Q: What does r2SCAN give for Au4PdIn [No. 12]?
A: The cell volume per atom is 17.5 Å3/atom.

Task: estimate the PET-OMat-S (machine-learned potential) result for CuPbAsO4 [No. 2] (-0.75% isotropic strain within the (001) plane).
Answer: cell volume per atom 16.7 Å3/atom

Q: What does rev-vdW-DF2 give for Ni2CuAl [I4/mmm] (-1% biaxial strain in the (001) plane)?
A: The cell volume per atom is 11.4 Å3/atom.

Task: estimate the r2SCAN result for ordered SiS0.5Se1.5 [No. 5].
Answer: cell volume per atom 25.5 Å3/atom

Task: estimate the AM05 result for ordered AgBr0.2I0.8 [No. 139] (-1% isotropic strain within the (110) plane).
Answer: cell volume per atom 26.7 Å3/atom

Task: estimate the r2SCAN result for SnHg4Se4Te [No. 119].
Answer: cell volume per atom 32.4 Å3/atom

Task: estimate the PET-OMat-S+D3(BJ) (machine-learned potential) result for SO3 [P21/c].
Answer: cell volume per atom 13.5 Å3/atom
As measured, SO3 (P21/c) has a volume of 13.78 Å³/atom (diffraction).

Q: What does OFR2 give for Ir2NiGa [No. 123]?
A: The cell volume per atom is 12.9 Å3/atom.

Task: estimate the r2SCAN+SOC result for LaPt2Ga [No. 166].
Answer: cell volume per atom 20.9 Å3/atom

Q: What does HSE06 give for BeZn2SeTe2 [No. 156]?
A: The cell volume per atom is 24.8 Å3/atom.

Q: What does r2SCAN give for Pd6Au2CdAg3 [I4mm]?
A: The cell volume per atom is 16.2 Å3/atom.

Q: What does AM05 give for ZrSiC2 [P3m1]?
A: The cell volume per atom is 13.1 Å3/atom.